Calculated properties

revPBE+D3 gives zinc telluride (ZnTe) an electronic permittivity of 8.63. As measured, it has an electronic permittivity of 7.28 (sphalerite).
PBEsol predicts that CdI2-type vanadium(II) chloride (P-3m1, no. 164) has a spin moment of V of 2.14 μB.
B3LYP gives KEuGeS4 (P21, no. 4) a calculated band gap of 1.16 eV. When it is measured, the band gap is 1.71 eV.
HSEsol predicts that potassium ferrite (KFeO2) (Pbca, no. 61) has a spin moment of Fe of 3.68 μB. Measurements on it find an ordered moment of 3.91 μB (for Fe).
HSE06 predicts that Na2SrGeS4 (R3c) (on the r2SCAN structure) has a calculated least direct gap of 3.82 eV. In experiments on it, the band gap is 3.8 eV (powder, optical absorption edge).
LAK predicts that LuNi2B2C (I4/mmm) has a longitudinal speed of sound of 6.03 km/s, a transverse speed of sound of 3.15 km/s and a Debye temperature of 468 K. In experiments on it, the Debye temperature is 360 K (calorimetric, specific heat).
HSE06 predicts that defect chalcopyrite mercury indium selenide has a volume of 29.6 Å³/atom. Experiment gives it a volume of 28.00 Å³/atom (diffraction).
vdW-DF2 predicts that Na2CdGe2Se6 (Cc, no. 9) has a lattice constant a of 7.752 Å, a lattice constant b of 13.714 Å, a lattice constant c of 12.704 Å and a cell angle β of 97.94 degrees.
r2SCAN+D3 gives rock-salt CaS (Fm-3m) (remark: without LO-TO splitting) a highest zone-center phonon of 237 cm-1. Experiment gives CaS (Fm-3m) a highest zone-centre phonon of 229 cm⁻¹ (single crystal, infrared reflection).
PBEsol predicts that monoclinic dicopper tin trisulfide has a lattice constant a of 6.595 Å, a lattice constant b of 11.418 Å, a lattice constant c of 6.618 Å and a cell angle β of 109.66 degrees. In experiments on Cu2SnS3 (Cc), a = 6.653, b = 11.537, c = 6.665 Å (single crystal, single-crystal X-ray diffraction, on the paper's own axes).
BLYP gives Ba2YInSe5 (Cmc21, no. 36) a formation energy of -1.71 eV/atom.
PBE gives zircon-type ScPO4 (I41/amd) a highest phonon at Γ with LO-TO splitting of 1151 cm⁻¹.
PBE0 gives Cu2MgSiS4 (Pmn21, no. 31) a calculated least direct gap of 3.76 eV. As measured, it has a band gap of 3.2 eV (powder, UV/Vis/NIR diffuse reflectance).
G0W0 from r2SCAN predicts that Rb2Zn3(SeO3)4 (P21/c, no. 14) (on the r2SCAN structure) has a calculated band gap of 7.04 eV.
r2SCANh gives Ba2ZnSi2O7 (C2/c, no. 15) an electronic permittivity of 2.90.
revPBE+D3 predicts that K2Si4O9 (P63/m) has a formation energy of -2.62 eV/atom. When K2Si4O9 (β) is measured, the formation enthalpy is -4330.4 kJ/mol (298 K).